GGA-PBEsol gives Ta4Ni2S11O (space group Cm, no. 8) a cell volume per atom of 18.1 Å³ per atom.
HSE06 hybrid DFT gives YNi4Ga (space group Cmmm) a cell volume per atom of 13.9 Å³ per atom.
SOGGA11 predicts that TiNi (nitinol) (space group Pnma, no. 62) (remark: doubtful: it relaxed to a cell whose proportions differ from the given one's by over 8%) has a cell volume per atom of 14.7 Å³ per atom. Experiment gives TiNi (P21/m) a volume of 13.64 Å³/atom (diffraction).
DFT-LDA gives PtPdNi2Si2 (space group P4mm) (+0.8% uniaxial strain along [001]) a cell volume per atom of 12.3 Å³ per atom.